Calculated properties

## Co<sub>4</sub>CuSe<sub>8</sub> [F-43m], under biaxial strain of -0.5% in the (111) plane
PET-OMat-S (machine-learned potential) results
volume: 18.9 Å³ per atom

## CsPbBr<sub>3</sub> [P4/mbm]
PBEsol results
onset of strong absorption (10 per μm): 2.748 eV
reflectance at 589 nm: 19.55 %
refractive index at 589 nm: 2.578
extinction coefficient at 589 nm: 0.130
refractive index at 193 nm: 1.791
extinction coefficient at 193 nm: 0.725

## Al<sub>2</sub>Se<sub>3</sub> [Pna2<sub>1</sub>]
r2SCAN results
onset of strong absorption (10 per μm): 2.798 eV
reflectance at 589 nm: 25.86 %
refractive index at 589 nm: 3.064
refractive index at 193 nm: 2.387
extinction coefficient at 193 nm: 2.193

## Ti<sub>2</sub>Fe<sub>2</sub>Ir<sub>2</sub>SnAl [P-4m2]
WC results
density of states within about 0.2 eV of the Fermi level: 0.416 states/eV per atom
spin polarisation near the Fermi level: 94.00 %
largest spin moment on one atom: 0.641 μB

## Ti5W3CN3 [Imm2], at 4 GPa
SevenNet-l3i5 (machine-learned potential) results
volume: 12.2 Å³ per atom

## Fe2CoPtNi2 [P4mm]
PBEsol results
energy of formation: -0.02 eV per atom

## Fe3InSn2 [P6/mmm], at 8 GPa
r2SCAN results
net moment: 0.00 μB per atom

## NaZr<sub>2</sub>Cl<sub>6</sub> [P-31m]
PBEsol results
remark: without LO-TO splitting
top optical phonon: 321 cm⁻¹

## RuIr<sub>2</sub>Co [Pmmm], parallel magnetic moments
MS0 results
density of states within about 0.4 eV of the Fermi level: 0.814 states/eV per atom
spin polarisation near the Fermi level: 0.52 %
largest spin moment on one atom: 1.749 μB

## SrNb2O6 [Pmma]
vdW-DF2 results
remark: doubtful: it includes the strain energy of another functional's geometry
energy of formation: -3.17 eV per atom

## C<sub>10</sub>H<sub>10</sub>F<sub>6</sub>IN<sub>2</sub>P [C2/m], under biaxial strain of -1.5% in the (100) plane
rVV10 results
volume: 11.6 Å³ per atom
experiment: unstrained C10H10F6IN2P (C2/m): volume 12.43 Å³/atom (170 K, diffraction)

## Al<sub>2</sub>Ge<sub>2</sub>O<sub>7</sub> [C2/c]
LDA results
remark: doubtful: it includes the strain energy of another functional's geometry
energy of formation: -2.64 eV per atom

## YZrCo<sub>2</sub> [P4/mmm]
HSE06 results
energy of formation: -0.43 eV per atom

## NaO<sub>2</sub>I [C2/c]
MACE-MPA-0 (machine-learned potential) results
energy of formation: -0.93 eV per atom

## orthorhombic Al4 Ge1 S10 Zr1 [Amm2, no. 38]
HSE06 results
calculated smallest direct gap: 1.585 eV
hole mass (harmonic mean over directions): 0.524 m_e

## Ba<sub>2</sub>Mg<sub>2</sub>PBiO [Cm]
SevenNet-0 (machine-learned potential) results
shear modulus (Hill average): 12.72 GPa
Young's modulus (Hill average): 33.03 GPa
Poisson's ratio (Hill average): 0.299
longitudinal speed of sound in a polycrystal: 3.016 km/s
transverse speed of sound in a polycrystal: 1.616 km/s
elastic Debye temperature: 176.5 K

## FeCuC5N6O [I4mm], +0.8% biaxial strain in the (110) plane
HSE06 results
largest spin moment on one atom: 0.775 μB
energy relative to the unstrained cell: 0.427 meV/atom
mean in-plane stress, positive in tension: 0.667 GPa

## NiAg<sub>2</sub>Cu<sub>2</sub>Ir<sub>2</sub> [P1], Cm ordering, 82% unlike pairs
WC results
density of states within about 0.4 eV of the Fermi level: 1.148 states/eV per atom

## Ti2Co7 [Fmmm]
PBEsol results
lowest optical phonon at the zone centre (negative if imaginary): 94.62 cm⁻¹

## Ni2Pt7 [Fmmm]
PBEsol results
energy of formation: -0.04 eV per atom

## Mn<sub>2</sub>CoPb [F-43m]
SOGGA results
largest spin moment on one atom: 3.010 μB

## Al<sub>3</sub>PAs<sub>2</sub> [I-4m2]
r2SCAN results
density: 3.287 g/cm³
mean distance to the nearest neighbour: 2.419 Å
lattice constant a: 3.967 Å
lattice constant c: 16.81 Å
mean distance from the Al site to its 4 nearest neighbours: 2.428 Å

## FeIrNi<sub>6</sub> [P4/mmm]
PBEsol results
net moment: 0.88 μB per atom

## RuMoN2 [R-3m]
MACE-MPA-0 (machine-learned potential) results
lowest optical phonon at the zone centre (negative if imaginary): -327.1 cm⁻¹